Calculations on KCaCO3F [P-6m2] with HSE06@PBE yield a computed lowest direct bandgap of 6.092 eV. Calculations on the (010) surface plane of InGaAlP3 [Imm2] (7.9 Å thick film) with HSE06@PBE yield a computed lowest direct bandgap of 2.352 eV. With r2SCAN+rVV10, we obtain for the (11-20) surface of InGaAlAs3 [P3m1] (6.2 Å film) a computed lowest direct bandgap of 0.820 eV. With DFT-HSE06, we obtain for ordered Hf0.5Ti0.5O2 [P2/c] a computed lowest direct bandgap of 4.454 eV. Calculations on the (100) surface plane of chalcostibite CuSbS2 (9.2 Å thick film) with DFT-HSE06 yield a computed lowest direct bandgap of 1.048 eV. In the lab, bulk CuSbS2 (orthorhombic chalcostibite, Pnma) shows a smallest direct gap of 1.41 eV (powder, UV-VIS-NIR diffuse reflectance). Calculations on the (100) surface plane of SnSi2 [C2/m] (12.3 Å layer with hydrogen surface passivation) with DFT-PBE yield a computed lowest direct bandgap of 0.601 eV. With DFT-PBE, we obtain for the (010) surface plane of SiO2 [Pna21] (14.1 Å thick film) a computed lowest direct bandgap of 4.472 eV. Experimentally, bulk SiO2 (P42/mnm) has an optical gap of 8.75 eV (single crystal, 290 K, optical absorption threshold). With DFT (LDA), we obtain for a 2D form of PbGeS3 [P21/c] (2 monolayers) a computed lowest direct bandgap of 1.780 eV. In the lab, bulk PbGeS3 (monoclinic, P21/c) shows a band gap of 2.4 eV. With DFT-PBE, we obtain for the (010) surface of Al3InP2Sb2 [Cm] (4.2 Å film) a computed lowest direct bandgap of 1.812 eV. With GLLB-SC, we obtain for ordered Mg0.5Zn0.5Se [P3m1] a computed lowest direct bandgap of 2.943 eV. Calculations on a 2D form of CdP2SnS6 [R-3] (1L nanosheet) with HSE06@PBE yield a computed lowest direct bandgap of 2.861 eV. Calculations on a 2D form of ordered GaTe0.5Se0.5 [Cm] (1L nanosheet) with PBE+D3(BJ) yield a computed lowest direct bandgap of 1.719 eV. In experiments on GaTe0.5Se0.5 (alloy, monoclinic, C2/m), the band gap is 1.8 eV (nanostructure, photoluminescence).